formula & space group & system & functional & remark & result & experiment \\
\hline
VCuOTe & P4/nmm, tetragonal & - & CHGNet 0.3.0 (machine-learned potential) & without LO-TO splitting & highest Γ-point phonon frequency 441 cm-1 & - \\
4H(b)-tantalum(IV) selenide & - & - & PBE+D3(BJ) & - & density of states within about 0.4 eV of the Fermi energy 0.535 states/eV per atom & - \\
ordered W0.5Mo0.5Se2 & P-6m2, hexagonal & +2% (0001) biaxial strain & GW (G0W0@PBE) & doubtful: the step to a band edge, which was taken from another method's bands, may not hold here & calculated energy gap 0.9 eV & W0.5Mo0.5Se2 (monolayer, P63/mmc): optical gap = 1.65 eV (monolayer, 12 K, photoluminescence) \\
AlIn3As4 & P-43m & on the lattice of AlGa3As4 & DFT-r2SCAN & without LO-TO splitting & highest Γ-point phonon frequency 418 cm-1 & - \\
FeSi-type cobalt monosilicide & - & - & DFT-PBE & - & lattice parameter a 4.441 angstrom; crystallographic density Dx 6.598 g/cc; nearest-neighbor distance averaged over all atoms 2.323 angstrom & a = 4.444 Å (B20), density = 6.65 g/cm³ (cubic) \\
In2CdMg2SiO8 & Cm, monoclinic & -0.8% (001) biaxial strain & DFT-PBE & - & average electron effective mass 0.27 m_e & - \\
barium tantalum iridium oxide (Ba2TaIrO6) & P4/mmm, tetragonal & - & DFT-r2SCAN & - & mean atomic volume 14 Å^3/atom & - \\
ordered SnSTe0.75Se0.25 & - & two-dimensional structure, +4% in-plane biaxial strain & DFT-PBEsol & doubtful & electron work function 5.9 eV & - \\